[r2SCAN] CdHg3Zn3Te7 [R3m]: lattice parameter a = 4.502 angstrom, c-axis lattice parameter = 77.63 angstrom, crystal density = 6.594 g/cm³, mean distance to the closest neighbouring atom = 2.728 angstrom, minimum first-shell distance around Cd = 2.805 angstrom, distance from cadmium to the furthest atom in its first coordination sphere = 2.820 angstrom
[PBEsol] Zn3N2 [R-3c]: mean density of states in a window of roughly ±0.2 eV centred on E_F = 0.047 states/eV per atom
[r2SCAN] Co5 Sb5 V4 [I-4]: lattice parameter a = 9.026 angstrom, c-axis lattice parameter = 5.747 angstrom, crystal density = 7.853 g/cm³, mean distance to the closest neighbouring atom = 2.397 angstrom, minimum first-shell distance around V = 2.349 angstrom, distance from vanadium to the furthest atom in its first coordination sphere = 2.499 angstrom
[HSE06] Bi2 O2 S1 [Pnnm], biaxially strained by +1% in the (100) plane: distance from oxygen to the furthest atom in its first coordination sphere = 2.425 angstrom
[HSE06] Al1 H5 Na2 [P4/mmm]: calculated E_gap = 2.93 eV
[r2SCAN+SOC] Co2 Ge2 U1 [P4/mmm] (remark: doubtful): net magnetization = 0.02 μ_B/atom
[LDA] C1 O2 [R-3c], at p = 1 GPa: calculated lowest direct bandgap = 6.543 eV
[r2SCAN+rVV10] Cl4 O1 Te1 [I4/m], cell parameters taken from WOCl4: mean distance to the closest neighbouring atom = 2.203 angstrom, mean distance between the Te site and its first-shell neighbors = 1.946 angstrom
[MS0] In2BP2As [Cm] (remark: doubtful: it includes the strain energy of another functional's geometry): enthalpy of formation = -0.06 eV per atom
[PET-MAD-S 1.6 (machine-learned potential)] Al1 Ba1 Cu1 S3 [Cmcm]: atomic volume = 20.1 Å3/atom
[r2SCAN] Hg1 Pb2 Se1 Sn3 Te5 [Cm]: atomic volume = 31.9 Å3/atom
[mBEEF] Rb2VBr5 [I4mm], -0.8% uniaxial strain along [001]: spin polarization near E_F = 100 %, largest local magnetic moment (spin contribution) = 2.065 μ_B
[r2SCAN] Cu1 Nd2 O4 [I4/mmm], at p = 3 GPa: mean density of states in a window of roughly ±0.2 eV centred on E_F = 0.449 states/eV per atom, spin polarization near E_F = 82.84 %, largest local magnetic moment (spin contribution) = 2.580 μ_B [experiment: Cu1 Nd2 O4 (I4/mmm): ordered moment 1.3 μB (for Nd, roughly, at 0.4 K, by neutron scattering, on a single crystal)]
[PBEsol] Co1 Fe2 Si1 [Fm-3m]: lattice parameter a = 5.515 angstrom, crystal density = 7.870 g/cm³, mean distance to the closest neighbouring atom = 2.388 angstrom [experiment: a = 5.64 Å (295 K, powder XRD with Si standard)]
[rSCAN] Ba3 O8 Pb5 [I4mm]: electron effective mass m* = 0.92 mₑ
[HSE06] Be1 Hg4 S2 Se3 [Imm2]: calculated lowest direct bandgap = 0.360 eV
[PET-OMat-S (machine-learned potential)] Fe4CoPt3 [P4/mmm]: incompressibility = 197 GPa
[PET-MAD-S 1.6 (machine-learned potential)] CuBiSb [I4mm] (remark: doubtful: it includes the strain energy of another functional's geometry): enthalpy of formation = 0.28 eV per atom
[optB88-vdW] ordered Cs1.5Rb0.5S [P-4m2]: hole effective mass (harmonic mean over directions) = 2.079 mₑ
[r2SCAN] Fe5Al3 [Im-3m], +2% biaxial strain in the (001) plane (remark: doubtful): atomic volume = 12.2 Å3/atom
[PBEsol] Li2SnI4 [P1], P1 order with 62% unlike pairs: crystal density = 4.628 g/cm³, mean distance to the closest neighbouring atom = 2.918 angstrom, lattice parameter a = 8.222 angstrom, cell length b = 8.364 angstrom, c-axis lattice parameter = 8.688 angstrom
[rev-vdW-DF2] ordered KGaS1.5Se0.5 [R3m]: atomic volume = 29.9 Å3/atom
[PBEsol] Al2 O9 Ti1 Y3 [P-3m1]: mean density of states in a window of roughly ±0.4 eV centred on E_F = 0.325 states/eV per atom, spin polarization near E_F = 22.69 %, largest local magnetic moment (spin contribution) = 0.265 μ_B
[r2SCAN] Pt4 Si3 Sr2 [I-4m2], biaxially strained by -1% in the (100) plane: atomic volume = 19.3 Å3/atom
[PET-OMAD-S (machine-learned potential)] Hf1 Pb1 Rh1 [Pnma]: atomic volume = 19.9 Å3/atom
[LDA] C12H10I2ZnN2O4 [P-1] (remark: doubtful: it includes the strain energy of another functional's geometry): enthalpy of formation = -0.44 eV per atom
[OFR2] PbGe4O9 [C2], +3.6% uniaxial strain along [100], other dimensions held (remark: doubtful): hole effective mass (harmonic mean over directions) = 2.747 mₑ
[PBEsol] ordered CdS0.25Se0.5Te0.25 [P4/mmm]: incompressibility = 68 GPa
[HSE06+D3] C4H12CuN2O4 [P21/c]: distance from copper to the furthest atom in its first coordination sphere = 2.012 angstrom
[PBEsol] Cu1 Fe1 O2 [C2/m], +2.4% biaxial (001) strain at constant perpendicular cell length: mean density of states in a window of roughly ±0.4 eV centred on E_F = 0.620 states/eV per atom, largest local magnetic moment (spin contribution) = 3.648 μ_B, average in-plane stress (tensile positive) = 4.858 GPa [experiment: unstrained Cu1 Fe1 O2 (C2/m): ordered moment 4.17 μB (for Fe, 4 K, neutron powder diffraction)]
[rVV10] pentaerythritol (C5H12O4), at p = 4 GPa: atomic volume = 6.5 Å3/atom [experiment: C5H12O4 (I-4) at ambient pressure: volume 7.49 Å³/atom (15 K, diffraction)]
[LDA] Ni2 S1 Se2 [R-3m], at p = 1.5 GPa: atomic volume = 15.1 Å3/atom